Computed values

PBE run on Ga4 N6 Sc1 Y1 [Cm], (001) in-plane biaxial strain of -2.4% finished: V/N = 13 Å³ per atom
PBE run on FeI3O9 [P63], +2.4% uniaxial strain along [0001], other dimensions held (remark: not the ground state) finished: average nearest-neighbor distance ⟨d_NN⟩ = 1.851 Å, minimum first-shell distance around O = 1.800 Å, distance from O to its farthest first-shell neighbor = 2.044 Å
PBE run on Ir5 Sn7 [I4mm], (001) in-plane biaxial strain of -3% (remark: doubtful) finished: N(E) within ~0.4 eV of E_F = 0.334 states/eV per atom
PBE run on C1 Hf1 N1 Ti1 [P4/mmm], (001) in-plane biaxial strain of +1.5% finished: out-of-plane strain normal to (001) = -0.638 %
PBE run on S1 Se1 Sn1, 2D sheet, uniaxial strain of +0.75% in the sheet plane, transverse to the shortest primitive vector finished: average nearest-neighbor distance ⟨d_NN⟩ = 2.653 Å, thickness d from the bottommost to the topmost atom = 3.064 Å, minimum first-shell distance around S = 2.622 Å, distance from S to its farthest first-shell neighbor = 2.636 Å, in-plane transverse strain = -0.180 %
PBEsol run on HfNiSi2 [Pmn21], +1.5% biaxial strain in the (001) plane finished: V/N = 14 Å³ per atom
r²SCAN+rVV10 run on rock salt SnS [Fm-3m] finished: V/N = 24 Å³ per atom [experimental value: volume 24.39 Å³/atom (diffraction)]
PBE+D3(BJ) run on Ge1 S1 Se1 [P3m1] (remark: without LO-TO splitting) finished: maximum zone-center phonon frequency (no LO-TO splitting) = 354 1/cm